With SevenNet-l3i5 (machine-learned potential), we obtain for Ge3Si7 [Imm2] (-0.5% uniaxial strain along [010]) a strain energy of 0.191 meV atom⁻¹ and a σ (uniaxial, tension positive) of -0.567 GPa.

Experiment gives ZnSiO3 (C2/c) a volume of 11.05 Å³/atom (diffraction). Calculations on zinc metasilicate ilmenite with r2SCAN yield a volume of 9.0 Å³/atom.

With rVV10, we obtain for monoclinic ClTeTl$_{3}$ [C2/m] a theoretical lowest direct band-gap energy E$_{dir}$ of 0.561 eV.

Calculations on orthorhombic C$_{4}$Si$_{3}$Ti [Pmm2] (biaxially strained by +1% in the (001) plane, cell otherwise fixed) with r2SCAN yield a mean nearest-neighbour distance of 1.916 Å, a minimum first-shell distance around Ti of 2.019 Å and a maximum first-shell Ti–neighbour separation r$_{max}$ of 2.049 Å.

In experiments on unstrained Cu2ZnGeSe4 (I-4), the band gap is 1.38 eV (powder, diffuse reflectance). With HSE06, we obtain for stannite-type CZGSe (uniaxially strained by -3.6% along [100]) a theoretical lowest direct band-gap energy E$_{dir}$ of 0.842 eV, a strain energy of 4.410 meV atom⁻¹ and a σ (uniaxial, tension positive) of -1.702 GPa.

Calculations on LaPt2Al2B [P4/mmm] with r2SCAN yield a ρ × λ parallel to the c axis of 24.22 10⁻¹⁶ Ω m².

Calculations on BaPdO3 [P6322] with r2SCAN+D3(BJ) yield a formation energy per atom of -1.61 eV per atom.

Calculations on monoclinic AlKS$_{2}$ [C2] with PBEsol yield an effective mass of electrons of 0.37 mₑ.

Calculations on fluorite-type lutetium dihydride [Fm$\bar{3}$m] (+1.5% [001]/[110] shear strain) with rSCAN yield a near-Fermi-level density of states (DOS, window half-width ≈ 0.2 eV) of 0.181 states/eV per atom, a Fermi-surface average of v$_{F}$ of 7.692 10⁵ m/s, a strain energy of 0.625 meV atom⁻¹ and a τ of 1.276 GPa.

Calculations on rhombohedral BrCl$_{2}$K [R$\bar{3}$m] with r2SCAN yield a volume of 28.9 Å³/atom.

Calculations on tetragonal AlCuIr$_{2}$ [P4mm] with r2SCAN+SOC (remark: doubtful: it includes the strain energy of another functional's geometry) yield a formation energy per atom of -0.24 eV per atom.

With HSE06, we obtain for CsBi2F7 [Cmmm] (-0.75% uniaxial strain along [001]) a maximum first-shell F–neighbour separation r$_{max}$ of 2.350 Å and an avg. transverse strain ε$_{T}$ of 0.131 %.